[PBEsol+U] cubic cobalt phosphoselenide in P2₁3: highest phonon frequency at q = 0 for the cell used in the calculation = 404.2 cm-1
[HSE06+D3(BJ)] rhombohedral BiGaSb₂S₆ in R3m, on the lattice of BiInSb2S6 (remark: without LO-TO splitting): highest Γ-point phonon frequency = 300 cm-1
[r2SCAN+D4] BeCN2 in I-42d: formation energy per atom = -0.60 eV/atom
[HSE06] orthorhombic TaNb₄Mo in Cmmm, -1% uniaxial strain along [100]: mean atomic volume = 17.3 A^3/atom
[PET-MAD-S 1.6 (machine-learned potential)] rhombohedral InGa₃N₂As₂ in R3m: elastic constant C44 = 35.86 GPa, Poisson's ratio νH in the Hill approximation = 0.328, Vickers hardness HV from an empirical formula = 5.157 GPa, polycrystalline longitudinal elastic wave velocity vl = 4.772 km/s, transverse elastic wave velocity in the polycrystal = 2.415 km/s, Debye temperature from elastic constants = 308.8 K
[vdW-DF3-opt1] cubic MgZrCuZn in F-43m: mean atomic volume = 16.3 A^3/atom
[r2SCAN] orthorhombic Sr₂Pt₂Si₅Ge in Amm2: DOS within ~0.4 eV of EF = 0.288 states/eV per atom, highest phonon frequency at q = 0 for the cell used in the calculation = 397.9 cm-1, ΔE_mix vs. I4mm SrPtGe₃ and I4mm SrPtSi₃ = 0.423 meV/atom
[r2SCAN] rhombohedral Ba₂AuN in R3m: electron effective mass m* = 0.44 m0
[SevenNet-l3i5 (machine-learned potential)] cubic Rb₂RuBr₆ in Fm-3m (remark: without LO-TO splitting): highest Γ-point phonon frequency = 229 cm-1
[HSE06] tetragonal TiRh₄Zn₂Al in P4/mmm: DOS within ~0.2 eV of EF = 0.164 states/eV per atom
[PBEsol] monoclinic Cs₂PuBr₅Cl in Cm: G_VRH = 4.95 GPa, Hill-averaged Young's modulus = 12.98 GPa, highest phonon frequency at q = 0 for the cell used in the calculation = 261.7 cm-1, largest single-site spin moment (m_max) = 4.030 μB, ΔE_mix vs. P-3m1 Cs₂PuCl₆ and P-3m1 Cs₂PuBr₆ = 1.523 meV/atom, Poisson's ratio νH in the Hill approximation = 0.312
[r2SCAN] monoclinic HfTiGeSi₃ in C2: cell parameter a = 4.969 angstrom, lattice parameter b = 8.536 angstrom, c-axis length = 5.033 angstrom, mass density = 6.853 g/cm3, ⟨dNN⟩ = 2.600 angstrom, β (conventional cell) = 119.5 °
[r2SCAN+D3(BJ)] ZrSe3 in P21/m, +3% biaxial strain in the (001) plane, other dimensions held (remark: without LO-TO splitting): highest Γ-point phonon frequency = 307 cm-1 [experiment: unstrained ZrSe3 (monoclinic quasi-1D ZrSe3, P21/m): highest zone-centre phonon = 302 cm⁻¹ (300 K, Raman scattering)]
[r2SCAN] monoclinic Ba₃MoO₆ in C2/m: computed smallest valence-to-conduction band gap at the same k-point = 2.752 eV
[PBEsol] tetragonal LaIrSiP in P4/nmm: formation energy per atom = -1.19 eV/atom
[HSE06+D3] monoclinic InAlCl₆ in C2, +1% biaxial strain in the (001) plane: computed smallest valence-to-conduction band gap at the same k-point = 5.332 eV, strain energy per atom = 0.975 meV/atom, average in-plane stress (tensile positive) = 0.742 GPa
[LDA] cubic aluminum monoselenide in Fm-3m: mean atomic volume = 19.3 A^3/atom
[EAM (force field)] Mo2W7 in P-3m1: elastic constant C44 = 151.5 GPa, Poisson's ratio νH in the Hill approximation = 0.283, polycrystalline longitudinal elastic wave velocity vl = 5.377 km/s, transverse elastic wave velocity in the polycrystal = 2.957 km/s, Debye temperature from elastic constants = 390.4 K
[SCAN+rVV10] tetragonal Ba₄H₄ICl₃ in I4mm: electron effective mass m* = 0.53 m0
[r2SCAN] orthorhombic TiMnAu₄ in Cmmm: mean atomic volume = 16.8 A^3/atom
[HSE12s] trigonal Pt₃Ag₂Cu in P-3m1, +1% uniaxial strain along [11-20]: mean atomic volume = 15.3 A^3/atom
[r2SCAN] L1₁-ordered PtCu: mean atomic volume = 13.6 A^3/atom
[rVV10] rhombohedral ZrSn₂S₃Se₃ in R3: formation energy per atom = -0.71 eV/atom
[PBEsol] VAg3Cu2 in P4/mmm (remark: not the ground state; doubtful): elastic constant C33 = 183.3 GPa, elastic constant C44 = 73.84 GPa, free-carrier plasma energy averaged over all directions = 5.066 eV, bare in-plane plasma frequency ωp,ab = 5.441 eV, Drude plasma energy ħω_p along the c axis = 4.215 eV, (ρλ)_avg over directions = 9.742 10⁻¹⁶ Ω m²
[r2SCAN] trigonal SnGe₂STe₂ in P3m1, at 2 GPa: ΔV/V = -5.631 %
[PBEsol+DMFT] rhombohedral NiGeO₃ in R3c (remark: not the ground state): largest paramagnetic-state d-shell local moment at long times = 1.874 μB, maximum instantaneous local moment of a d shell = 1.909 μB
[r2SCAN] trigonal Ga₂Al₄N₅P in P3m1, +1.5% biaxial strain in the (11-20) plane: cell parameter a = 3.262 angstrom, c-axis length = 16.21 angstrom, mass density = 3.920 g/cm3, ⟨dNN⟩ = 1.950 angstrom, shortest N–neighbor distance in the first coordination shell = 1.904 angstrom, longest N–X distance (X = first-shell neighbor) = 1.991 angstrom
[GW (G₀W₀@PBEsol)] tetragonal Ca₃Ga₂O₆ in I4/mmm, at 3 GPa: computed band gap = 3.45 eV
[HSE06] orthorhombic CaZnSi in Cmcm: mean atomic volume = 21.4 A^3/atom
[PET-OMat-S (machine-learned potential)] BaRu2GeAs in I4mm: softest optical mode frequency at q = 0 (negative if unstable) = 83.54 cm-1
[PBEsol] orthorhombic W₂MoC₂Si in Amm2: polycrystalline longitudinal elastic wave velocity vl = 6.202 km/s, transverse elastic wave velocity in the polycrystal = 3.219 km/s, Debye temperature from elastic constants = 468.6 K
[HSE06] rhombohedral Ti₂HfMo₂ in R-3m: computed band gap = 0.00 eV